First-principles data

AuBIN in No. 156 | rev-vdW-DF2 | formation energy 0.68 eV/atom
cubic Laves phase Al2Er | r²SCAN | formation energy -0.59 eV/atom
Pd2Au3In2Si3 in P2/m | PET-OMat-S (machine-learned potential) | formation energy -0.15 eV/atom
SnSi2C3 in P3m1 | GGA-PBEsol (remark: doubtful: it includes the strain energy of another functional's geometry) | formation energy 0.22 eV/atom
CHf2N2Zr in No. 12, C2/m ordering | PW91 (remark: doubtful: it includes the strain energy of another functional's geometry) | formation energy -1.58 eV/atom
Ni4Pt3RuSi8 in No. 6 | r²SCAN (remark: doubtful: it includes the strain energy of another functional's geometry) | formation energy -0.57 eV/atom
Ga3AlP2As2 in Cm | PET-OMat-S (machine-learned potential) | formation energy -0.41 eV/atom
AuGaSeTe in P4mm | SCAN (remark: doubtful: it includes the strain energy of another functional's geometry) | formation energy -0.09 eV/atom
Ge4NiRu in No. 166 | GGA-PBEsol | formation energy -0.16 eV/atom
N5Ti2V2Zr in No. 71 | SevenNet-l3i5 (machine-learned potential) | formation energy -1.41 eV/atom
TaTi3Si3Ge in Pm | GGA-PBEsol | formation energy -0.51 eV/atom
Al8Fe4Zr in No. 139, FM | GGA-PBEsol | formation energy -0.45 eV/atom
Ag2LaNdO4 in No. 119 | MACE-MPA-0 (machine-learned potential) | formation energy -2.22 eV/atom
AgCu4As3S4 in Pm | GGA-PBE | formation energy -0.10 eV/atom
Cu3Au-type InPt3 | GGA-PBEsol | formation energy -0.38 eV/atom
ordered Mg0.6Zn0.4Se in No. 71 | rSCAN (remark: doubtful: it includes the strain energy of another functional's geometry) | formation energy -1.07 eV/atom
CoNi2Fe2 in R3m | vdW-DF (remark: doubtful: it includes the strain energy of another functional's geometry) | formation energy 0.07 eV/atom
HfTi2SiO8 in P2/m | PW91 (remark: doubtful: it includes the strain energy of another functional's geometry) | formation energy -2.97 eV/atom
Zn4P2S in P4/mmm | GGA-PBE | formation energy 0.00 eV/atom
Ba2O6PbSn in No. 123 | GGA-PBEsol | formation energy -2.02 eV/atom
AlBNP in No. 25 | r2SCAN+rVV10 | formation energy 0.11 eV/atom
Hf3O9Pb2Sn in No. 164 | r²SCAN (remark: doubtful) | formation energy -2.66 eV/atom
Si2Sn in No. 156 | r²SCAN | formation energy 0.19 eV/atom
AsInIr in No. 216 | DFT-LDA | formation energy -0.06 eV/atom
A15 GaMo3 | GGA-PBEsol | formation energy -0.20 eV/atom; vs measured: formation enthalpy -66.4 kJ/mol (powder, high-temperature direct synthesis calorimetry)
In3Li in No. 194 | rSCAN (remark: doubtful: it includes the strain energy of another functional's geometry) | formation energy -0.18 eV/atom
MgZn2Te3 in P3m1 | SevenNet-l3i5 (machine-learned potential) | formation energy -0.61 eV/atom
ordered MoSe0.5Te1.5 in No. 156 | PBE+D3(BJ) | formation energy -0.35 eV/atom
NbO2 in No. 225 | revTPSS (remark: doubtful: it includes the strain energy of another functional's geometry) | formation energy -2.32 eV/atom; vs measured: NbO2 (I41/a): formation enthalpy -796.2 kJ/mol (298 K)
C4Hf3Nb in No. 221 | GGA-PBEsol | formation energy -0.95 eV/atom
L1₁-ordered CuPt | MACE-MPA-0 (machine-learned potential) | formation energy -0.17 eV/atom
Al2Rh in No. 123 | DFT-LDA (remark: doubtful: it includes the strain energy of another functional's geometry) | formation energy -0.69 eV/atom